| Formula | Space group | Case | Method | Remark | Highest optical phonon frequency at Γ [cm^-1] | observed |
|---|---|---|---|---|---|---|
| monoclinic ordered Sn0.5Ge0.25Si0.25 | P21/m | - | MACE-MPA-0 (machine-learned potential) | without LO-TO splitting | 315 | - |
| AlNbC2 | P-6m2 | - | MACE-MPA-0 (machine-learned potential) | without LO-TO splitting | 607 | - |
| orthorhombic VGaS4 | Cmmm | - | PET-MAD-S 1.6 (machine-learned potential) | without LO-TO splitting | 405 | - |
| trigonal ordered Hf0.5Ti0.5S2 | P-3m1 | - | optB88-vdW | without LO-TO splitting | 351 | - |
| orthorhombic ordered In0.8Ga0.2P0.8As0.2 | Imm2 | - | GFN1-xTB (tight binding) | without LO-TO splitting | 356 | - |
| trigonal ordered Cs0.5Li1.5S | P-3m1 | - | PET-OMAD-S (machine-learned potential) | without LO-TO splitting | 662 | - |
| Ge2BiSb3S8 | C222 | - | PET-MAD-S 1.6 (machine-learned potential) | without LO-TO splitting | 275 | - |
| tetragonal Ag2CaGeO4 | I-42m | - | MACE-MPA-0 (machine-learned potential) | without LO-TO splitting | 665 | - |
| trigonal ordered MoS0.5SeTe0.5 | P3m1 | under biaxial strain of +0.5% in the (0001) plane | PBE+D3(BJ) | without LO-TO splitting | 415 | - |
| tetragonal BaTiO3 | P4mm | +1.5% biaxial strain in the (100) plane, other dimensions held | PBEsol | without LO-TO splitting | 531 | unstrained BaTiO3 (P4mm): highest zone-centre phonon 515 cm⁻¹ (single crystal, Raman) |
| cubic Al4Sb3N | P-43m | - | PBEsol | without LO-TO splitting | 482 | - |
| PtGeAs | F-43m | - | MACE-MPA-0 (machine-learned potential) | without LO-TO splitting | 158 | - |
| TiSi2C3 | P3m1 | - | PET-OMat-S (machine-learned potential) | without LO-TO splitting | 846 | - |
| monoclinic MoHfO5 | C2/m | - | r2SCAN | without LO-TO splitting | 978 | - |
| ZrWN | P3m1 | - | SevenNet-0 (machine-learned potential) | without LO-TO splitting | 480 | - |
| tetragonal NbP | I41md | biaxially strained by +1.6% in the (001) plane, cell otherwise fixed | PBE | without LO-TO splitting | 371 | unstrained NbP (non-centrosymmetric body-centred tetragonal (NbAs type), I41md): highest zone-centre phonon 389.2 cm⁻¹ (single crystal, 300 K, polarized micro-Raman) |
| orthorhombic Ta3Zr2HfN6 | Pmm2 | - | MACE-MPA-0 (machine-learned potential) | without LO-TO splitting | 516 | - |
| tetragonal Al2AgCo | P4/mmm | - | PET-OMat-S (machine-learned potential) | without LO-TO splitting | 321 | - |
| orthorhombic Al3BN2As2 | Pmm2 | - | PBE | without LO-TO splitting | 715 | - |
| rhombohedral ordered HfSSe0.25Te0.75 | R3m | - | PET-MAD-S 1.6 (machine-learned potential) | without LO-TO splitting | 320 | - |
| wurtzite CdS | P63mc | - | PBE | without LO-TO splitting | 277 | CdS (F-43m): highest zone-centre phonon 246 cm⁻¹ (film, 4.1 nm, 100 K, in situ resonant Raman) |
| BaZrPt4 | F-43m | - | PET-OMat-S (machine-learned potential) | without LO-TO splitting | 204 | - |
| orthorhombic Ti2ScAuO6 | Pmm2 | - | SevenNet-0 (machine-learned potential) | without LO-TO splitting | 706 | - |
| trigonal Mo2W | P-3m1 | uniaxial strain ∥ [0001]: -1.5% | PBEsol | without LO-TO splitting | 242 | - |